First-principles data

r2SCAN predicts that the Hf(Y) defect in half-Heusler YPtSb (1 in 8) (remark: doubtful: it includes the strain energy of another functional's geometry) has a substitutional energy of 1.53 eV.
HSE06@PBE gives a (100)-oriented surface of LiSiNO (Pca2₁) (13.0 Å film) an ionization energy of 7.03 eV.
PBE predicts that Sr substituting for Ca in BaCaNb2O6 (P4mm) (1 in 4) has a unit-cell edge length a of 5.780 Å, a c lattice constant of 4.089 Å, an average of the 4 shortest interatomic distances from the doping site of 2.785 Å and a per-atom volume change ΔV/V0 of 0.074 %.
EAM (force field) predicts that the (11-20) surface of TaWMo (P3m1) (6.8 Å film) has a surface energy γ of 2.29 J m⁻².
HSEsol gives a (110) thin film of TiO₂ (about 12 Å thick, with Se for the outermost O) a max. atomic spin moment ms of 0.494 μ_B.
HSE06@PBE gives a (112̄0)-oriented surface of Zn₂SSe (R3m) (3.9 Å film) a theoretical minimum direct energy gap of 3.648 eV.
LDA predicts that an atomically thin sheet of H₂P₂ZrO₆ (P3̄m1) (1 layer) has a theoretical band gap Eg of 4.24 eV.
HSE03 gives a (100)-oriented surface of InBiGaAlSb₄ (I4̄) (12.8 Å film) an EA of 4.32 eV.
r2SCAN gives the Te(Se) defect in Ti₂SeS (Imm2) (12.5% Te) a unit-cell edge length a of 3.363 Å, a unit-cell parameter b of 6.651 Å, a c lattice constant of 5.829 Å, an average of the 6 shortest interatomic distances from the doping site of 2.645 Å and a per-atom volume change ΔV/V0 of 1.743 %.
r2SCAN+rVV10 predicts that the Al(Sn) defect in GdPt₂Sn (P6₃/mmc) (12.5% Al) has a density of states within about 0.4 eV of the Fermi energy of 0.426 states/eV per atom, a DOS spin polarization near EF of -8.88 %, a net magnetic moment of the simulation cell (spin only) of 57.51 μ_B and a max. atomic spin moment ms of 6.826 μ_B.
LDA gives a (112̄0)-oriented surface of alpha-GeTe (R3m) (10.6 Å film) a surface energy γ of 0.48 J m⁻².
PBEsol+U predicts that the (100) surface of HfTiO4 (I-4m2) (5.8 Å film) has a surface energy γ of 1.02 J m⁻².
r2SCAN0 gives ZnGeHfSnO₆ (R3) a theoretical band gap Eg of 4.09 eV.
PBEsol predicts that a (101̄0)-oriented surface of InGa₂P₃ (P6₃mc) (10.2 Å film) has a theoretical band gap Eg of 1.00 eV.
r2SCAN+D3(BJ) predicts that a (0001)-oriented surface of lonsdaleite-type Sn (3.9 Å film, hydrogen-capped) (remark: doubtful: it includes the strain energy of another functional's geometry) has a surface formation energy with respect to the bulk and H₂ molecules of 0.395 J m⁻².
LDA gives the Cd(Al) defect (next to 7 Al and 5 Ti) in TiAl (Pmmm) (1 in 12) a density of states within about 0.4 eV of the Fermi energy of 0.972 states/eV per atom.
PBE+D3(BJ) gives a sheet of monoclinic GaTe (C2/m) (2 layers) an ionization energy of 4.84 eV. In the lab, GaTe (C2/m) shows an ionisation energy of 4.95 eV.
PBEsol+D3(BJ) predicts that a (0001)-oriented surface of corundum-type In₂O₃ (R3̄c) (7.2 Å film) has an EA of 5.52 eV. In the lab, In2O3 (Ia-3) shows an electron affinity of 4.5 eV.
SevenNet-0+D3(BJ) (machine-learned potential) predicts that Sr₄ZrSn₃O₁₂ (P4/m) (remark: doubtful: the cell and its end members may not have kept one structure) has a formation energy referenced to the I4/mcm phases of SrSnO₃ and SrZrO₃ of -10.05 meV per atom.
PBE predicts that a (001)-oriented surface of BaNi₂As₂ (C2/m) (11.9 Å film) has a density of states within about 0.2 eV of the Fermi energy of 0.683 states/eV per atom.
PBE gives a neutral Ta interstitial in M'-YTaO4 (P2/c) (24-atom cell) a net magnetic moment of the simulation cell (spin only) of 1 μ_B and a max. atomic spin moment ms of 0.356 μ_B.
MACE-MPA-0 (machine-learned potential) predicts that the P(Se) defect in a sheet of Al₂SeS (1 in 9) has a substitutional energy of 1.28 eV.
HSE06 predicts that an atomically thin sheet of Sb₂Se₃ (Pnma) (4 layers) has a theoretical band gap Eg of 1.24 eV. In the lab, bulk Sb2Se3 (Pnma) shows a band gap of 1.2 eV (300 K).
MS2 predicts that CsCl-type SiRu (Pm3̄m) has a density of states within about 0.4 eV of the Fermi energy of 0.134 states/eV per atom.
PET-OMat-S (machine-learned potential) predicts that the (110) surface of Ta2Nb3CN4 (I4/mmm) (4.4 Å film) has a surface energy γ of 1.06 J m⁻².
PBEsol predicts that Sr2ZnTeO6 (Fm-3m) has an average electron effective mass of 0.24 m₀.
HSE03 predicts that the Si(Bi) defect in InBiC₃N₆ (R3c) (1 in 4) (remark: doubtful) has a theoretical largest gap near EF of 1.175 eV and a net magnetic moment of the simulation cell (spin only) of 1 μ_B.
PBE+D3 gives the (11-20) surface of GaAlBi2 (P3m1) (11.2 Å film) a theoretical minimum direct energy gap of 0.515 eV.
PBE0 gives a neutral Cl vacancy in Cs4PCl (Pmc21) (24-atom cell) (remark: doubtful: the run may have ended in a false, metastable or unconverged electronic or spin state) a theoretical largest gap near EF of 0.632 eV, a theoretical energy gap between occupied and unoccupied states of 0.632 eV and a max. atomic spin moment ms of 0.228 μ_B.
PBE gives CsLiH₄SO₅ (Cm) a unit-cell edge length a of 12.14 Å, a unit-cell parameter b of 5.749 Å and a c lattice constant of 4.792 Å. When it is measured, a = 11.927, b = 5.67, c = 4.828 Å (diffraction structure determination, on the paper's own axes).
PBEsol predicts that a (001)-oriented surface of PtS₂ (Pa3̄) (8.7 Å film) (remark: doubtful: the cells may differ in a second way, such as a distortion that only some of them made, so their differences needn't come from the stated change) has a surface energy γ of -0.03 J m⁻².
PBEsol gives the neutral V(Na) defect in Na₂Sb₄O₁₁ (R3̄c) (34-atom cell, from the pure elements) an E_form of 5.20 eV.